praseodymium manganese germanide (PrMn2Ge2) (I4/mmm) / r²SCAN / states at the Fermi level: 0.45 per eV per atom
Y2Rh5InGa2 (P4/mbm) / r²SCAN / field gradient Vzz (Ga): -4.11 ×10²¹ V/m² / field gradient's asymmetry (Ga): 0.15 / quadrupole coupling size (Ga): 17.0 MHz / highest NQR line (Ga): 8.53 MHz
Ba4Zr3TiO12 (I4mm) / HSE06 / calculated band gap: 4.2 eV
C2H9FeNO7P2 (P-1) / r2SCAN+U+rVV10 / volume: 9 Å³ per atom [measured: volume = 9.15 Å³/atom (293 K, diffraction)]
Mg(N3)2·6H2O (Fmmm) / r2SCAN+rVV10 / electrons per atom (filled shells, O 2p): 5.1 / band centre from the valence band top (filled shells, O 2p): -4.17 eV / electrons per atom (filled shells, N 2p): 3.2 / band centre from the valence band top (filled shells, N 2p): -3.99 eV / electrons per atom (filled shells, H 1s): 0.4 / band centre from the valence band top (filled shells, H 1s): -7.50 eV
URh2B2C (I4/mmm) / r²SCAN / mean Bader charge (U): 1.87 e / mean Bader charge (Rh): -0.50 e / mean Bader charge (B): 0.73 e / mean Bader charge (C): -2.32 e
intermetallic SmOs2 (P6_3/mmc) / r²SCAN / absorption of a small sphere in water (400 to 700 nm): 11 μm²/μm³ / absorption of a small sphere in water (700 to 1350 nm): 3.4 μm²/μm³
LaNdCu2O2S2 (P4mm) / r²SCAN / energy of formation: -2.2 eV per atom
intermetallic Ti5Ru4Ag (P4/mmm) / r²SCAN / field gradient Vzz (Ag): 0.35 ×10²¹ V/m² / field gradient's asymmetry (Ag): 0.00
intermetallic BaPd2Sn2 (P2_1/m) / r²SCAN / width of hyperbolic range: 0.00 eV / mean interband ε2 from 800 to 2500 nm: 38
silver antimony selenide (AgSbSe2) (C2/c), Sb-121 Moessbauer spectrometry / r2SCAN+rVV10 / isomer shift against InSb (Sb): -5.59 mm/s / quadrupole coupling (Sb): 6.50 mm/s / field gradient Vzz (Sb): -14.8 ×10²¹ V/m² / field gradient's asymmetry (Sb): 0.29
intermetallic Ta2MoRh (Fm-3m) / r²SCAN / nearest neighbours (Ta–Mo): 2.76 Å / nearest neighbours (Ta–Rh): 2.76 Å
sodium lithium molybdenum fluoride (NaLiMoF6) (C2/c) / r2SCAN+U / nearest neighbours (Mo–F): 1.94 Å / nearest neighbours (Li–F): 1.95 Å / nearest neighbours (Na–F): 2.27 Å
C12H7F4I2NO (P-1) / r2SCAN+rVV10 shifted to the HSE06 gap / refractive index at long wavelengths: 1.83 / electronic permittivity: 3.36 / refractive index at 589 nm: 1.89 / birefringence at long wavelengths: 0.342 / birefringence at 589 nm: 0.394 / Abbe number: 18
potassium calcium tantalum phosphide (K5CaTaP4) (Cc) / r2SCAN+rVV10 / volume: 30 Å³ per atom
intermetallic Nb5Ru6Ga (C2/m) / r²SCAN / interband ε2 (3 eV): 29 / interband ε2 (5 eV): 14